DFT results

Q: What does HSE06+D3 give for wurtz-stannite Cu2MgSiS4?
A: The computed smallest valence-to-conduction band separation at the same k-point is 3.25 eV.
When it is measured, the band gap is 3.2 eV (powder, UV/Vis/NIR diffuse reflectance).

Task: estimate the r2SCAN meta-GGA result for PbCu2O2 (C2/c).
Answer: computed smallest valence-to-conduction band separation at the same k-point 0.98 eV
Experiment gives it a band gap of 1.7 eV (powder, optical measurement).